Calculated properties

r²SCAN predicts that the (110) facet of Al₄NiPtRu₂ (P4mm) (slab thickness = 4.3 Å) has a γ_surf of 2.09 J/m^2.

PET-OMat-S (machine-learned potential) gives Al₃Co₂Mn (P4/mmm) a lowest zone-center optical phonon frequency (negative if imaginary) of 158.5 1/cm.

LDA predicts that a Ge dopant on an As site in AsBa₂BiCd (Cmc2₁) (1 in every 6 substituted) has a calculated occupied-unoccupied gap of 0.000 eV.

r²SCAN gives Al₄Mg₅Zn₄ (I4/m) a lattice constant a of 10.79 angstrom, a lattice constant c of 4.037 angstrom, a crystal density of 3.470 g/cm^3, a ⟨dNN⟩ of 2.666 angstrom and a shortest interatomic contact of 2.584 angstrom.

HSEsol predicts that the (010) facet of Al₂Si₂Sr₃ (Immm) (slab thickness = 9.5 Å) has a calculated Eg of 0.00 eV.

HISS predicts that a neutral Ru antisite on the Al site (11-fold site) in Al₅RuTi (P4/mmm) (supercell size: 28 atoms) has a DOS near EF (about ±0.4 eV) of 0.339 states/eV per atom.

HSE12s+SOC gives a free-standing 2D crystal of PtSSe (remark: doubtful) a valence band maximum below the vacuum level of 6.26 eV.

PET-OMat-S (machine-learned potential) gives B₂FeNi₃ (Fmm2) an elastic Debye temperature θD of 564.6 K.

HSE gives the (112̄0) facet of InSbSn (P3m1) (slab thickness = 6.4 Å) an electron work function of 3.95 eV.

GGA-PBEsol predicts that Ag₃Mg₄Rh₂ (P3̄m1) has a ΔEf of -0.28 eV/atom.

vdW-DF-cx predicts that the (112̄0) facet of B₄CaV (P6/mmm) (slab thickness = 9.1 Å) has an electron work function of 3.50 eV.

HSE gives the (010) facet of C₄Ti₂VW (C2/m) (slab thickness = 7.5 Å) (remark: doubtful: it includes the strain energy of another functional's geometry) a γ_surf of 3.42 J/m^2.

r²SCAN predicts that a sheet of Hf4S4TeSe3 has a ΔEf of -1.61 eV/atom.

HSE predicts that Cl₆InK₂Ti (R3̄) has a largest on-site spin moment of 0.882 Bohr magnetons.

MS1 gives Nb2Al3 (C2/m) a DOS near EF (about ±0.2 eV) of 0.441 states/eV per atom.

rMS-RPBEl predicts that Sb substituting for Ta (site 4 of 4) in a sheet of Ta4WSe10 (1 in 8) (remark: doubtful: it includes the strain energy of another functional's geometry) has a substitution energy of 3.01 eV.

optPBE-vdW predicts that AgMg₄Y (Pmma) has a DOS near EF (about ±0.4 eV) of 0.513 states/eV per atom.

mBEEF predicts that a free-standing 2D crystal of AgInP₂Se₆ (P3̄1c) (layer number N = 1) (remark: doubtful: it includes the strain energy of another functional's geometry) has a ΔEf of -0.24 eV/atom.

mBEEF gives the (10-10) surface of Ru2RhAl3 (P-3m1) (7.3 Å film) a DOS near EF (about ±0.2 eV) of 0.514 states/eV per atom.

HSE gives the (110) surface of NaO (Cmce) (8.6 Å film) a γ_surf of 0.56 J/m^2.

r²SCAN predicts that the (11-20) surface of PtAg3 (R-3m) (4.2 Å film) has a ⟨dNN⟩ of 2.764 angstrom, a separation of the film's two opposite outermost atomic planes of 2.838 angstrom and a shortest interatomic contact of 2.535 angstrom.

GGA-PBEsol predicts that a Sb dopant on an Ag site in AgF₆Rh (R3̄) (1 in every 4 substituted) has a DOS near EF (about ±0.4 eV) of 0.625 states/eV per atom, an electron spin polarization in an energy window around EF of -42.96 %, a total spin magnetic moment of the cell of 5.988 Bohr magnetons and a largest on-site spin moment of 0.802 Bohr magnetons.

r2SCAN+rVV10 gives a Zn dopant on a Li site in Br₄Li₂Mn (Cmmm) (1 in every 8 substituted) a substitution energy of 3.60 eV.

MACE-MPA-0 (machine-learned potential) gives a neutral Se antisite on the Ge site in GeNi₃Se₄ (I4̄2m) (supercell size: 32 atoms, reference: pure elements) a ΔEf of 1.35 eV.

PBEsol+DMFT predicts that a Sn dopant on a Cr site in L12-ordered CrPt₃ (1 in every 8 substituted) has a maximum long-time d-shell magnetic moment in the paramagnetic phase of 3.657 Bohr magnetons and a largest instantaneous d-shell magnetic moment of 3.870 Bohr magnetons.

r²SCAN predicts that Al₂HfSc₉ (P4/mmm) has a DOS near EF (about ±0.4 eV) of 1.234 states/eV per atom.

vdW-DF3-opt1 gives a neutral Si antisite on the Pd site in CoPdSi (P4/nmm) (supercell size: 24 atoms) a DOS near EF (about ±0.4 eV) of 0.655 states/eV per atom.

HISS predicts that the (010) facet of Ba₂BiNbO₆ (C2/m) (slab thickness = 12.0 Å) has a calculated Eg of 4.03 eV. When Ba2BiNbO6 (double perovskite, R-3) is measured, the band gap is 2.8 eV (film, 300 K, UV-vis-NIR absorption).

optB88-vdW gives the (100) facet of Ca₂GePt₂ (Fdd2) (slab thickness = 7.3 Å) (remark: doubtful: it includes the strain energy of another functional's geometry) a γ_surf of 1.22 J/m^2.

HSE gives the (010) facet of Mo₃V (Immm) (slab thickness = 6.5 Å) (remark: doubtful) a DOS near EF (about ±0.2 eV) of 0.775 states/eV per atom.

TM gives the (112̄0) facet of InMg₂N (R3̄m) (slab thickness = 9.6 Å) (remark: doubtful: it includes the strain energy of another functional's geometry) a γ_surf of 1.31 J/m^2.

r²SCAN predicts that Co₅Pd (P3̄m1) has a lattice constant a of 2.549 angstrom and a lattice constant c of 24.62 angstrom.